formula & space group & case & theory & remark & result & measured \\
\hline
orthorhombic HfCoGe (hafnium cobalt germanide) & #62 & - & r²SCAN & - & longest distance from Co to its first shell of neighbours 2.467 Å & - \\
orthorhombic Na$_2$UO$_4$ (sodium uranium oxide) & #55 & +1.5% shear strain between [010] and [100] & r2SCAN+D4 & - & hole mass (harmonic mean over directions) 3.319 m_e & - \\
tetragonal intermetallic CrRuPd$_6$ & #123 & - & r²SCAN & doubtful & lowest optical phonon at the zone centre (negative if imaginary) 65.59 cm⁻¹ & - \\
MgSc2S4 & Fd-3m & +3% uniaxial strain along [001] & PBE0 & - & computed smallest direct gap 3.291 eV & unstrained MgSc2S4 (Fd-3m): band gap 3.0 eV (powder, 300 K, optical) \\
monoclinic Ta$_4$ReTe$_{10}$ (tantalum rhenium telluride) & #8 & -2% biaxial strain in the (001) plane & optPBE-vdW & - & density of states within about 0.4 eV of the Fermi level 0.528 states/eV per atom & - \\
CdZn6Se7 & R3m & - & r2SCAN+SOC & - & volume 23.5 Å³ per atom & - \\
CsNa2AsO4 & I-42m & - & HSE06 & - & computed smallest direct gap 5.176 eV & - \\
tetragonal intermetallic HfPdAg & #107 & - & r²SCAN & - & volume 17.5 Å³ per atom & - \\